Computed values

the zinc molybdenum nitride Zn3MoN4 in #31 (-3% biaxial strain in the (001) plane) was studied in DFT-PBEsol, where its atomic volume equals 12 Å3/atom. Experiment gives unstrained Zn3MoN4 (Pmn21) a volume of 12.33 Å³/atom (295 K, diffraction). Within r2SCAN+D3(BJ)+SOC, weberite-type La3TaO7 (-1% uniaxial strain along [100]) is found to have an atomic volume of 15 Å3/atom. Within DFT-r2SCAN, ordered VNi2Al0.5Ga2.5 in #139 is found to have an atomic volume of 12 Å3/atom. the Ag-Cu-Al compound Ag3CuAl4 in #123 was studied in r2SCAN+SOC, where its atomic volume equals 16 Å3/atom. Within TPSS, V2NP in #194 is found to have an atomic volume of 11 Å3/atom. BaSrTiSe4 in P21/m was studied in PET-OMat-S (machine-learned potential), where its atomic volume equals 31 Å3/atom. Within PET-OMat-S (machine-learned potential), the titanium zinc cobalt nitride Ti4ZnCoN2 in #38 (+1.2% biaxial strain in the (010) plane) is found to have an atomic volume of 12 Å3/atom. Within DFT-PBEsol, ferroelectric LiNbO3 in #161 (at 6 GPa) is found to have an atomic volume of 10 Å3/atom. Experiment gives LiNbO3 (R3c) at ambient pressure a volume of 10.55 Å³/atom (diffraction). Within DFT-HSE06, the cesium beryllium phosphide CsBe4P3 in #123 is found to have an atomic volume of 17 Å3/atom. the platinum silicide Pt2Si in #139 was studied in HISS, where its atomic volume equals 15 Å3/atom. As measured, it has a volume of 15.49 Å³/atom (diffraction). NbWSSe3 in #156 (+1.6% biaxial strain in the (0001) plane) was studied in HSE06+D3(BJ), where its atomic volume equals 20 Å3/atom. TaPd2Al in P4/mmm (-1% biaxial strain in the (001) plane) was studied in DFT (LDA), where its atomic volume equals 14 Å3/atom. MnP-type WP in Pnma was studied in DFT-HSE06, where its atomic volume equals 14 Å3/atom. Experiment gives it a volume of 14.39 Å³/atom (diffraction). MgSe in P42/mnm was studied in DFT-r2SCAN, where its atomic volume equals 27 Å3/atom. the Ti-Ta-Cr-Mo compound Ti4Ta4CrMo in #2 was studied in r2SCAN+SOC, where its atomic volume equals 17 Å3/atom. AlBN2 in P3m1 (+0.5% biaxial strain in the (0001) plane) was studied in PET-MAD-S 1.6 (machine-learned potential), where its atomic volume equals 8 Å3/atom. Within rev-vdW-DF2, the Mg-Y-Lu-In compound Mg2Y2LuIn in #164 (+1.5% biaxial strain in the (0001) plane) is found to have an atomic volume of 27 Å3/atom. Within DFT-HSE06, CaCoRuGe2 in I-4m2 is found to have an atomic volume of 17 Å3/atom. the Mg-Zr-Al compound MgZr2Al in #123 was studied in EAM (force field), where its atomic volume equals 21 Å3/atom. the zirconium manganese iron phosphide ZrMnFeP2 in #22 was studied in TM, where its atomic volume equals 13 Å3/atom. the Co-Ni-Ga compound CoNi2Ga in #123 (-2% uniaxial strain along [001]) was studied in DFT-HSE06 (remark: doubtful), where its atomic volume equals 12 Å3/atom. Within DFT-r2SCAN, ZnCdGa4O8 in C2/m is found to have an atomic volume of 11 Å3/atom. Within PET-OMat-S (machine-learned potential), hcp Fe in #194 (-0.75% biaxial strain in the (11-20) plane) is found to have an atomic volume of 10 Å3/atom. As measured, unstrained Fe (Im-3m) has a volume of 11.70 Å³/atom (8 K, diffraction). In2NAs in #115 was studied in DFT-PBEsol, where its atomic volume equals 21 Å3/atom. BaCu2BP in #107 was studied in r2SCAN+D3(BJ)-ATM, where its atomic volume equals 17 Å3/atom. Cu2GaScTe4 in I-4 was studied in MACE-MPA-0 (machine-learned potential), where its atomic volume equals 30 Å3/atom. Within optB88-vdW, Ba2BO3Br in #150 is found to have an atomic volume of 24 Å3/atom. Within DFT-r2SCAN, the Rh-Pt-Zn compound RhPt2Zn in #123 is found to have an atomic volume of 14 Å3/atom. ordered W0.25Mo0.75C in #25 was studied in DFT (LDA), where its atomic volume equals 10 Å3/atom. Ba2CuNiGe6 in Amm2 (at 4 GPa) was studied in DFT-PBEsol, where its atomic volume equals 19 Å3/atom. Within LAK, dhcp Pd (+1.6% uniaxial strain along [11-20]) is found to have an atomic volume of 16 Å3/atom. Experiment gives unstrained Pd (Fm-3m) a volume of 14.75 Å³/atom (diffraction). Within DFT-PBEsol, the lanthanum yttrium oxide La5YO9 in #157 is found to have an atomic volume of 16 Å3/atom.